Simulation summary

crystal, space group, case, theory, remark, result, measured
orthorhombic Ag3Pd5, No. 65, +1.6% [010] uniaxial strain, EAM (force field), -, cell volume per atom 15.5 Å³/atom, -
tetragonal AlInSc2N4, No. 99, -, DFT (PBEsol), without LO-TO splitting, maximum zone-center phonon frequency (no LO-TO splitting) 722 cm⁻¹, -
orthorhombic Cu2SiS3, No. 44, (010) in-plane biaxial strain of -2.25%, MACE-MPA-0 (machine-learned potential), -, cell volume per atom 17.3 Å³/atom, -
2H-niobium diselenide, No. 194, -, vdW-DF-cx, -, cell volume per atom 22.4 Å³/atom, volume 21.44 Å³/atom (diffraction)
tetragonal AlW, No. 129, -, DFT (PBEsol), -, resistivity ρ at 300 K 14.9 uOhm cm, -
hexagonal NiTiC, No. 189, -, DFT (PBEsol), -, frequency of the lowest Γ-point optical mode (negative values denote imaginary frequencies) 155.4 cm⁻¹, -
TiTa2Al4, I4/mmm, -, hybrid DFT (HSE06), -, cell volume per atom 16.9 Å³/atom, -
monoclinic Ni5Si, No. 12, -, WC, -, N(E) within ~0.4 eV of E_F 1.303 states/eV per atom; highest spin magnetic moment among all atomic sites 0.000 μB, -
tetragonal Rh2FeSc3, No. 123, -, DFT (r2SCAN), doubtful, C44 57.16 GPa; Voigt-Reuss-Hill Poisson ratio ν_VRH 0.338; longitudinal wave velocity of the polycrystalline aggregate 5.105 km/s; S-wave velocity of the polycrystalline material 2.526 km/s; elastic Debye temperature θ_D 330.0 K, -
AgCuSn4, P4/mmm, -, DFT (r2SCAN), without LO-TO splitting, maximum zone-center phonon frequency (no LO-TO splitting) 142 cm⁻¹, -
BaBiO2Cl, I4mm, -, evGW0@r²SCAN, -, computed band gap 2.88 eV, "BaBiO2Cl (Cmcm): band gap 3.71 eV (powder, UV-vis diffuse reflectance)"
cubic W5V3, No. 229, (110) in-plane biaxial strain of +1.5%, DFT-LDA, -, N(E) within ~0.2 eV of E_F 0.563 states/eV per atom, -
NiCu2Si, I-4m2, -, vdW-DF-cx, doubtful: it includes the strain energy of another functional's geometry, ΔE_f -0.21 eV atom⁻¹, -
tetragonal BeNaP, No. 129, -, PET-OMAD-S (machine-learned potential), -, G_Hill 36.58 GPa; E_VRH 88.85 GPa; C11 126.8 GPa; C12 28.12 GPa; C13 25.88 GPa; C33 71.02 GPa, -
ZrTi3C4, Cmmm, -, DFT (r2SCAN), -, cell volume per atom 10.9 Å³/atom, -
trigonal PbGaIO6, No. 149, (0001) in-plane biaxial strain of +1%, G0W0+BSE, -, E_b (lowest direct exciton) 0.518 eV; lowest bright exciton energy 4.168 eV; BSE refractive index at 589 nm 2.025, -
rhombohedral PdRhBa2, No. 160, -, r²SCAN+rVV10, -, N(E) within ~0.2 eV of E_F 0.558 states/eV per atom; average electron speed at the Fermi level 3.011 10⁵ m/s, -
orthorhombic TiAgNaRb2S4, No. 21, -, DFT (PBEsol), -, reciprocal of the direction-averaged inverse hole effective mass 1.092 m_e; G_Hill 9.84 GPa; E_VRH 25.54 GPa; Voigt-Reuss-Hill Poisson ratio ν_VRH 0.298; longitudinal wave velocity of the polycrystalline aggregate 3.269 km/s, -
cubic GaMgCaSr, No. 216, -, SevenNet-0 (machine-learned potential), -, ΔE_f -0.21 eV atom⁻¹, -
TiZrWN3, P-6, -, MACE-MPA-0 (machine-learned potential), -, cell volume per atom 10.5 Å³/atom, -
half-Heusler PdTiGe, -, -, hybrid DFT (HSE06), -, bulk elastic modulus 152 GPa, -
monoclinic Sr4RaBaS6, No. 12, -, PET-MAD-S 1.6 (machine-learned potential), -, S-wave velocity of the polycrystalline material 2.699 km/s; elastic Debye temperature θ_D 287.7 K, -
orthorhombic Al4Rh3Ru, No. 47, -, hybrid DFT (HSE06), -, ΔE_f -1.29 eV atom⁻¹, -
monoclinic Li3H3ICl2Br3, No. 8, -, rSCAN, doubtful: it includes the strain energy of another functional's geometry, mixing energy relative to LiHClBr and LiHIBr in the Cm structure 4.305 meV atom⁻¹, -
tetragonal MoTiSb, No. 107, -, MACE-MPA-0 (machine-learned potential), -, frequency of the lowest Γ-point optical mode (negative values denote imaginary frequencies) 118.1 cm⁻¹, -
orthorhombic Al2Ga3P5, No. 44, -, hybrid DFT (HSE06), -, computed band gap 2.28 eV, -
tetragonal In3P2Sb, No. 119, -, DFT (PBEsol), -, bulk elastic modulus 56 GPa, -
tetragonal Ni5PdPtFe, No. 123, -, DFT (PBEsol), -, ΔE_f -0.03 eV atom⁻¹, -
tetragonal PtRh2LaB, No. 123, -, DFT (PBEsol), -, bulk elastic modulus 187 GPa, -
ZrPt3B, Pm-3m, -, DFT (PBEsol), without LO-TO splitting, maximum zone-center phonon frequency (no LO-TO splitting) 492 cm⁻¹, -
trigonal SnSi3, No. 156, (0001) in-plane biaxial strain of -0.75%, PET-OMAD-S (machine-learned potential), -, cell volume per atom 23.0 Å³/atom, -
tetragonal Sn2GaMgBa, No. 119, -, SCAN+rVV10, doubtful: it includes the strain energy of another functional's geometry, ΔE_f -0.51 eV atom⁻¹, -